InSnF5 (space group No. 71) by SevenNet-0 (machine-learned potential) -> atomic volume 20.9 Å³/atom
ZrNbW2N4 (space group No. 25) by LDA (remark: doubtful: it includes the strain energy of another functional's geometry) -> formation energy -1.18 eV atom⁻¹
ordered Mg0.2Cd0.8S (space group No. 119) by r²SCAN -> lowest optical phonon frequency at Γ (imaginary shown as negative) 43.18 cm⁻¹, mean electronic dielectric constant ε∞ 5.073, static refractive index n(0) averaged over directions 2.252
stannite-type Cu2CdSiTe4, under biaxial strain of +3% in the (110) plane, other dimensions fixed by HSE -> calculated lowest direct band-gap energy E_dir 1.046 eV, elastic strain energy 17.30 meV/atom, average in-plane normal stress (+ tensile, − compressive) 3.044 GPa
Y4CuZn (space group No. 123), keeping the Y4AgZn lattice by r²SCAN (remark: without LO-TO splitting) -> ω_max(Γ) 138 cm⁻¹
AuZn (space group No. 141) by r²SCAN-L -> atomic volume 16.1 Å³/atom [measured: AuZn (Pm-3m): volume 15.48 Å³/atom (diffraction)]
Hf4CN3 (space group No. 65) by vdW-DF3-opt1 (remark: doubtful: it includes the strain energy of another functional's geometry) -> formation energy -1.84 eV atom⁻¹
Zr2VB4 (space group No. 71), (001) plane strained biaxially by +1.2% by PET-OMAD-S (machine-learned potential) (remark: without LO-TO splitting) -> ω_max(Γ) 900 cm⁻¹
LiAuSb2 (space group No. 12) by optB88-vdW -> formation energy -0.24 eV atom⁻¹
MnCoAl (space group No. 129) by PET-OMat-S (machine-learned potential) -> lowest optical phonon frequency at Γ (imaginary shown as negative) 147.2 cm⁻¹
Al5P2Sb3 (space group Imm2) by r²SCAN -> electron effective mass m* 0.37 m_e
CaMgAu2Al (space group No. 119) by PBEsol+D3 -> atomic volume 20.4 Å³/atom
Sc4AuZn3 (space group P4/mmm) by HSE -> atomic volume 18.9 Å³/atom
LaYTa2O8 (space group P2), -1.2% biaxial strain in the (001) plane by HSE -> calculated lowest direct band-gap energy E_dir 5.870 eV
Rb2CaThS4 (space group No. 10) by MACE-MPA-0 (machine-learned potential) -> lowest optical phonon frequency at Γ (imaginary shown as negative) 55.85 cm⁻¹
Ca4Cu (space group Pm-3m) by r²SCAN-L -> formation energy 0.00 eV atom⁻¹